{"formula": "orthorhombic DyPt₃Si₂", "sg": "Imma, no. 74", "xc": "DFT-r2SCAN", "remark": "4f moments left out; the magnetic order is undecided", "magnetic moment per atom [μB per atom]": 0.0}
{"formula": "monoclinic Mn₇Si₃O₁₄", "sg": "P2₁, no. 4", "xc": "DFT-HSE06", "computed min. direct gap [eV]": 2.20}
{"formula": "BiTeO4", "sg": "Cc", "xc": "DFT-r2SCAN", "magnetic moment per atom [μB per atom]": 0.0}
{"formula": "Tb4ZnSe3", "sg": "I4/mmm", "case": "face: (0 0 1)", "xc": "r²SCAN, with faces that a learned potential relaxed and DFT didn't", "E_f (5 nm NP, from slabs relaxed by MLIP, not DFT) [eV atom⁻¹]": -1.467}
{"formula": "cubic MoF₆", "xc": "HSE06+D3", "computed min. direct gap [eV]": 6.36, "bandgap calculated with spin–orbit coupling (SOC) [eV]": 6.22, "mass density [g/cm^3]": 2.71, "signed distance to the hull of all other phases (positive above) [meV/atom]": 24, "measured": "density = 2.88 g/cm³ (body-centred cubic, 278 K)"}
{"formula": "cubic CaCr₂O₄", "sg": "Fd3̄m, no. 227", "xc": "r²SCAN+U", "formation energy per atom [eV atom⁻¹]": -2.6, "measured": "CaCr2O4 (phase not stated): formation enthalpy = -1830 kJ/mol (298 K)"}
{"formula": "(110) orthorhombic TiNb₂C surface", "sg": "Cmmm, no. 65", "xc": "r²SCAN+rVV10", "surface energy σ [J m-2]": 2.8}
{"formula": "(100) tetragonal ordered Mg₀.₅Cd₀.₅Te surface", "sg": "P4̄m2, no. 115", "xc": "band alignment in G0W0 (on r²SCAN's bands)", "G₀W₀ ionisation potential (IP) [eV]": 6.80, "E_vac − E_CBM (G0W0, most stable face) [eV]": 3.95}
{"formula": "(010) orthorhombic Sr₃Rh₂Sb₃ surface", "sg": "Cmcm, no. 63", "xc": "r²SCAN+rVV10", "surface energy σ [J m-2]": 0.6}
{"formula": "Sc5ZrN4", "sg": "C2/m", "xc": "r²SCAN+rVV10", "magnetic moment per atom [μB per atom]": 0.0}
{"formula": "L12 Pd3Sn", "sg": "Pm-3m", "case": "(110) surface", "xc": "DFT (LDA)", "surface energy σ [J m-2]": 1.9}
{"formula": "tetragonal AgCuZnSnTe₄", "sg": "I4̄, no. 82", "xc": "DFT-HSE06", "computed band gap [eV]": 0.4}
{"formula": "(100) orthorhombic NaLuTi₂O₆ surface", "sg": "Pmc2₁, no. 26", "xc": "DFT-r2SCAN", "ionization potential [eV]": 5.8}
{"formula": "(211) cubic ordered Mg₀.₇₅Zn₀.₂₅S surface", "sg": "P4̄3m, no. 215", "xc": "DFT-r2SCAN", "surface energy σ [J m-2]": 0.9}
{"formula": "tetragonal Ni₂B", "sg": "I4/mcm, no. 140", "case": "argon at an interstitial site", "xc": "DFT-r2SCAN", "volume change on inserting one Ar atom [Å3]": 30.5, "Δμ_tot of the cell upon incorporation of a single Ar atom [μ_B]": 0.00}
{"formula": "B3 MgO", "xc": "DFT-r2SCAN", "average volume per atom [Å^3/atom]": 12, "measured": "MgO (Fm-3m): volume = 9.33 Å³/atom (298 K, diffraction)"}
{"formula": "Hf15HgC8N8", "sg": "P1", "xc": "DFT-r2SCAN", "magnetic moment per atom [μB per atom]": 0.0}
{"formula": "Ta3SnC", "sg": "Cmcm", "case": "(130) surface", "xc": "DFT-r2SCAN", "remark": "on (130), with the saddle 0.16 eV below the gas", "activation barrier E_a for dissociative adsorption of NH₃(g) calculated with the r2SCAN functional [eV]": 0.00}
{"formula": "trigonal Hf₂MoC₃", "sg": "P3̄m1, no. 164", "case": "dilute Sn dopant", "xc": "DFT-r2SCAN", "Sn solution enthalpy [eV]": 3.44, "enthalpy of solution of Sn at saturation [eV]": 3.44, "ΔV per Sn atom [Å3]": 6.9}
{"formula": "(210) orthorhombic HfNiAu surface", "sg": "Pnma, no. 62", "case": "non-spin-polarized", "xc": "DFT-r2SCAN", "vacuum work function [eV]": 4.3}
{"formula": "(201̄) triclinic Fe₁₁O₁₂ surface", "sg": "P1̄, no. 2", "xc": "r²SCAN+U", "ΔE_ads(H₂O) at a metal/metalloid cation site [eV]": -0.69, "ΔE_ads(NH₃) at a metal/metalloid cation site [eV]": -0.81, "cation-site adsorption energy of H₂O relative to that of NH₃ [eV]": 0.13}
{"formula": "orthorhombic LiAuS", "sg": "Fddd, no. 70", "xc": "r²SCAN+rVV10", "mass density [g/cm^3]": 7.01, "signed distance to the hull of all other phases (positive above) [meV/atom]": -2, "atomisation energy per atom [eV atom⁻¹]": 3.63}
{"formula": "orthorhombic Sc₁₁Ga₂₀VO₄₈", "sg": "F222, no. 22", "xc": "DFT-r2SCAN", "modulus of rigidity (G) [GPa]": 85, "modulus of elasticity [GPa]": 219}
{"formula": "Y4C7", "sg": "P21/c", "case": "interstitial Si", "xc": "DFT-r2SCAN", "volume change on inserting one Si atom [Å3]": 11.5, "Δμ_tot of the cell upon incorporation of a single Si atom [μ_B]": 0.00}
{"formula": "tetragonal Cr₄Al", "sg": "I4/m, no. 87", "xc": "DFT-r2SCAN", "average volume per atom [Å^3/atom]": 13}
{"formula": "Cu2BeSiTe4", "sg": "I-4", "case": "face: (1 0 2)", "xc": "a search for surface states (r²SCAN)", "computed energy gap at the crystal face [eV]": 0.00}
{"formula": "(111) cubic Pd₇In surface", "sg": "Fm3̄m, no. 225", "xc": "DFT-r2SCAN", "non-dissociative H₂S adsorption energy with the r2SCAN functional [eV]": -0.80}
{"formula": "YFe2Ge2", "sg": "I4/mmm", "xc": "DFT-r2SCAN", "modulus of rigidity (G) [GPa]": 58, "modulus of elasticity [GPa]": 149}
{"formula": "tetragonal HfTaAl₆", "sg": "P4/mmm, no. 123", "xc": "DFT-r2SCAN", "mass density [g/cm^3]": 6.64, "signed distance to the hull of all other phases (positive above) [meV/atom]": 8, "atomisation energy per atom [eV atom⁻¹]": 4.88, "density of states at the Fermi energy [per eV per atom]": 0.20}
{"formula": "rhombohedral ordered ZnSe₀.₂₅S₀.₇₅", "sg": "R3m, no. 160", "xc": "r²SCAN+rVV10", "mass density [g/cm^3]": 4.51, "signed distance to the hull of all other phases (positive above) [meV/atom]": 10, "atomisation energy per atom [eV atom⁻¹]": 3.25}
{"formula": "tetragonal MgZnSnO₄", "sg": "P4₃22, no. 95", "xc": "an optimally tuned hybrid (PBE-based, with a spin-orbit correction)", "excess of the minimum direct energy gap over E_g as predicted by the optimally tuned hybrid [eV]": 0.17}
{"formula": "orthorhombic Sr₃Al₂N₄", "sg": "Pnna, no. 52", "xc": "DFT-r2SCAN", "computed band gap [eV]": 2.4}